First-principles data

crystal  symmetry  method  result  observed
WMoSe2S2  P-3m1  r2SCAN+rVV10  computed direct gap Eg^dir 1.14 eV; bandgap calculated with spin–orbit coupling (SOC) 0.86 eV  WMoSe2S2 (alloy, P63/mmc): optical gap 1.74 eV (nanostructure, UV-Vis absorbance)
NaGdCl4  P-1  r2SCAN+rVV10  computed direct gap Eg^dir 3.91 eV  -
Sn2Te5  C2/m  r2SCAN+rVV10  computed direct gap Eg^dir 0.57 eV; bandgap calculated with spin–orbit coupling (SOC) 0.12 eV  -
silicon(IV) oxide  Cc  r²SCAN  computed direct gap Eg^dir 6.35 eV  SiO2 (P42/mnm): optical gap 8.75 eV (single crystal, 290 K, optical absorption threshold)